## Mg₂GeSnO₆ [R3]
r2SCAN results
hole eff. mass (directional harmonic avg.): 1.859 m0

## Li₂Ag₄PtNi intermetallic [R3̄m]
PET-OMat-S (machine-learned potential) results
arithmetic mean of the Voigt and Reuss shear moduli: 20.52 GPa
E_Hill: 57.14 GPa
elastic constant C11: 140.6 GPa
elastic constant C12: 70.63 GPa
elastic constant C13: 52.13 GPa
elastic constant C33: 164.4 GPa

## titanium(IV) oxide (TiO₂) [P3₁21]
PET-OMat-S (machine-learned potential) results
average volume per atom: 20.2 A^3/atom
experimental value: TiO2 (P42/mnm): volume = 10.39 Å³/atom (300 K, diffraction)

## lead tin telluride PbSnTe₂ [R3̄m]
PBEsol results
average volume per atom: 32.1 A^3/atom

## InB5N4P2 [Amm2]
PBE+D3(BJ) results
volumetric mass density: 3.191 g/cc
nearest-neighbor distance averaged over all atoms: 1.588 Å
length of lattice vector a: 6.645 Å
lattice parameter b: 2.858 Å
c: 15.72 Å
avg. NN distance at the In site (3 neighbors): 1.933 Å

## GaCrO3 [R3c]
HSE06 results
magnetic moment per atom: 0.60 Bohr magnetons per atom

## bismuth gallium thallium oxide Bi₂GaTlO₆ [P6̄m2]
PBEsol results
hole eff. mass (directional harmonic avg.): 1.432 m0

## CoAg₄ intermetallic [P1̄]
PBE results
remark: doubtful: it includes the strain energy of another functional's geometry
E_form: 0.29 eV/atom

## tantalum tungsten molybdenum silicide TaWMo₂Si₈ [Cmm2], at 1.5 GPa
PBEsol results
average volume per atom: 13.5 A^3/atom

## strontium aluminum niobate (Sr₂AlNbO₆) [P4/mmm], +1.5% uniaxial deformation along [100], cell otherwise fixed
mBJ results
hole eff. mass (directional harmonic avg.): 1.450 m0

## scandium indium aluminum nitride ScInAl₂N₄ [Pm]
PBE results
average volume per atom: 12.9 A^3/atom

## vanadium molybdenum nitride VMoN₂ [R3̄m]
optB88-vdW results
E_form: -0.96 eV/atom

## calcium manganese germanide CaMn₂Ge₂ [I4/mmm]
MACE-MPA-0 (machine-learned potential) results
average volume per atom: 17.5 A^3/atom
experimental value: volume = 18.92 Å³/atom (diffraction)

## hafnium zirconium sulfide HfZr₃S₈ [Pmmm]
PBE results
volumetric mass density: 4.816 g/cc
nearest-neighbor distance averaged over all atoms: 2.699 Å
length of lattice vector a: 4.428 Å
lattice parameter b: 6.245 Å
c: 8.835 Å
avg. NN distance at the S site (4 neighbors): 2.707 Å

## Cu₃MgS₂Se₂ [P3m1]
PBE+D3(BJ) results
remark: doubtful: it includes the strain energy of another functional's geometry
E_form: -0.42 eV/atom

## ZnHgSeTe [P3m1]
WC results
average volume per atom: 28.3 A^3/atom